crystal, space group, case, method, remark, result, measured
ordered Ta0.75Nb0.25C, Pm-3m, spin-orbit: if heavy, "the Boltzmann equation for a metal (on r2SCAN's electron-phonon coupling, with PBEsol's spin-orbit correction)", -, "phonon-limited resistivity at 300 K 21.29 μΩ cm; phonon-limited resistivity at 300 K along the best direction in r2SCAN, with any correction for spin-orbit coupling 21.29 μΩ cm; ratio of the highest to the lowest resistivity by direction in r2SCAN, with any correction for spin-orbit coupling 1.00; mean free path of electrons at 300 K in r2SCAN, with any correction for spin-orbit coupling 3.5 nm; Drude lifetime of the electrons at 300 K in r2SCAN, with any correction for spin-orbit coupling 3.6 fs; resistivity at 300 K of a square wire 8 nm wide in r2SCAN, with any correction for spin-orbit coupling 26.0 μΩ cm", -
Mn5Ti3Ge2O20, P2/c, -, "Meep, on r2SCAN+U with the gap of HSE06", -, wire-grid extinction ratio at 248 nm 44.6 dB; wire-grid transmittance at 248 nm 37 %, -
Hf3TaC4, Pm-3m, -, r2SCAN, -, root-mean-square Fermi velocity 8.62 10⁵ m/s; plasma frequency along a 5.33 eV; plasma frequency along b 5.33 eV; plasma frequency along c 5.33 eV, -
CuScTe2Ti3Zr2, Amm2, -, r2SCAN+rVV10, -, shear modulus 65 GPa; Young's modulus 164 GPa, -
HfN5Ti4, I4/m, spin-orbit: if heavy, "Eliashberg theory (on r2SCAN's linear response, with PBEsol's spin-orbit correction)", -, "superconducting temperature by isotropic Eliashberg theory 13.5 K; superconducting temperature by anisotropic Eliashberg theory in r2SCAN, with any correction for spin-orbit coupling 14.0 K; electron-phonon coupling λ 0.84; logarithmic mean energy of the phonons that couple in r2SCAN, with any correction for spin-orbit coupling 29.7 meV; Sommerfeld coefficient γ in r2SCAN, with any correction for spin-orbit coupling 18.52 mJ/(mol K²); London penetration depth without defects in r2SCAN, with any correction for spin-orbit coupling 38 nm", -
1T-S2Zr, -, -, "HSE06, on the structure from r2SCAN+rVV10", -, electronic permittivity in HSE06 7.34, "electronic permittivity 9.23 (in the basal plane, infrared reflectivity)"
AlN, Fm-3m, -, r2SCAN, -, "electronic permittivity 4.75; lowest optical vibration at Γ 466 cm⁻¹; highest vibration at Γ, with the longitudinal shift 904 cm⁻¹; mean frequency of the polar vibrations 466 cm⁻¹", AlN (P63mc): electronic permittivity 4.6
Nb7O9Ti2, P4/mmm, -, r2SCAN+U, -, largest atomic moment 0.31 μB; magnetisation 0.00 T; size of the spin polarisation at Fermi level 0.00 %; lead of parallel spins over the best other order -14 meV per magnetic atom, -
Al3La3LiSe14Y3, P3, -, r2SCAN+rVV10, -, volume 24.4 Å³ per atom, -
O4RhSb, I41md, -, r2SCAN, -, formation energy -1.30 eV per atom, -
Ba2TaO4, I4/mmm, (001) surface, r2SCAN, -, surface energy 0.39 J/m², -
GeHgK2Te6Zn2(001) surface, C2/c, -, r2SCAN+rVV10, -, surface energy 0.25 J/m², -
ordered GaSb0.75As0.25, P-43m, -, r2SCAN+rVV10, -, density 5.55 g/cm³; energy above competing phases 24 meV/atom; cohesive energy 3.19 eV/atom, -
VO, Pmmn, "temperature: 300, mass of: O, mass: 32.0", "Boltzmann equation in r2SCAN+U, with O's mass set to 32", -, "mean width of the phonons, as a share of their frequency, at 300 K by the Boltzmann equation in r2SCAN+U, with one element's mass changed 0.38 %; share of the lattice thermal conductivity that is tunnelling between modes at 300 K by the Boltzmann equation in r2SCAN+U, with one element's mass changed 0.27 %; share of the heat-carrying phonons' scattering that is by four-phonon collisions at 300 K by the Boltzmann equation in r2SCAN+U, with one element's mass changed 11.9 %; free path beyond which half of the heat is carried at 300 K by the Boltzmann equation in r2SCAN+U, with one element's mass changed 42.4 nm", -
AlSi2As, R3m, -, r2SCAN, -, shear modulus 55 GPa; Young's modulus 134 GPa, -
KMo3Te3, P63/m, -, r2SCAN, -, density 6.15 g/cm³; energy above competing phases -68 meV/atom; cohesive energy 4.10 eV/atom; states at Fermi level 0.12 per eV per atom, -
As2CdCl2, R-3m, -, r2SCAN+D4, -, volume 25.6 Å³ per atom, -
KSbSe2, Cc, -, r2SCAN+rVV10, -, density 3.97 g/cm³; energy above competing phases 33 meV/atom; cohesive energy 3.06 eV/atom, -
ordered U2W0.5Mo0.5, P6/mmm, -, LDA, -, volume 17.4 Å³ per atom, -
Al2Cd3MgNa2Te8, P1, -, HSE06, -, magnetic moment 0.00 μB per atom, -
RbTeO3, Fm-3m, (311) surface, r2SCAN, perhaps lowered by a distortion, surface energy 0.39 J/m², -
PdS2, C2/c, -, HSE06, -, calculated band gap 1.09 eV, PdS2 (Pbca): band gap 0.7 eV
GeMoN4, R3m, "temperature: 300, grain: 20", Boltzmann equation in the hybrid HSE06, -, "mean lattice thermal conductivity at 300 K by the Boltzmann equation in HSE06 100.58 W/(m K); lattice thermal conductivity in its worst direction at 300 K by the Boltzmann equation in HSE06 93.47 W/(m K); ratio of the best direction's lattice thermal conductivity to the worst's at 300 K by the Boltzmann equation in HSE06 1.23; mean width of the phonons, as a share of their frequency, at 300 K by the Boltzmann equation in HSE06 0.35 %; share of the lattice thermal conductivity that is tunnelling between modes at 300 K by the Boltzmann equation in HSE06 0.08 %; mean lattice thermal conductivity in HSE06 at 300 K in grains of 20 nm 14.5 W/(m K)", -
Ba2Sb3Te8Y, P21/m, -, r2SCAN, -, electronic permittivity 14.04, -